- C5H8F4N2O (space group C2/c), at 1 GPa: PET-OMat-S+D3(BJ) (machine-learned potential) volume 8.5 Å³/atom; vs experiment: C5H8F4N2O (C2/c) at ambient pressure: volume 9.04 Å³/atom (93 K, diffraction)
- ordered SrSn0.75Si0.25 (space group Pmm2), -3% uniaxial strain along [001]: DFT (PBEsol) volume 31.5 Å³/atom
- Lu2NiO6Zn (space group C2/m): vdW-DF-cx energy of formation -2.55 eV/atom
- rock-salt cadmium(II) telluride, -0.75% biaxial strain in the (111) plane: LAK volume 30.1 Å³/atom; vs experiment: unstrained CdTe (F-43m): volume 34.01 Å³/atom (diffraction)
- Sc2N (space group P63mc): PET-OMat-S (machine-learned potential) shear modulus (Hill average) 45.74 GPa, Young's modulus (Hill average) 117.6 GPa, elastic constant C11 205.7 GPa, elastic constant C12 58.81 GPa, elastic constant C13 27.73 GPa, elastic constant C33 188.0 GPa
- MoNbS6Ti (space group P3m1), -1% biaxial strain in the (0001) plane: HSE06+D3(BJ) volume 17.1 Å³/atom
- CoAg (space group P4/nmm): DFT (PBEsol) elastic constant C12 92.35 GPa, elastic constant C13 133.8 GPa, elastic constant C33 182.4 GPa, elastic constant C44 70.92 GPa, largest spin moment on one atom 1.668 μB, magnetocrystalline anisotropy per volume (positive for an easy axis) -1.268 MJ/m³
- Al4Au2Pd (space group R-3m): DFT (PBEsol) density of states within about 0.2 eV of the Fermi level 0.338 states/eV per atom
- Cl6CoTi (space group R-3), on the lattice of MnTiCl6: SCAN largest spin moment on one atom 2.570 μB
- FrCrTe2 (space group R-3m): DD-r2SCANH computed band gap 0.85 eV
- Co4Pd3Pt2 (space group C2/m), on the lattice of Co4Pd3Ni2: DFT (r2SCAN) density of states within about 0.2 eV of the Fermi level 0.704 states/eV per atom, spin polarisation near the Fermi level -63.80 %, largest spin moment on one atom 2.081 μB
- Ag3RuF7 (space group Cm): B3LYP largest spin moment on one atom 1.617 μB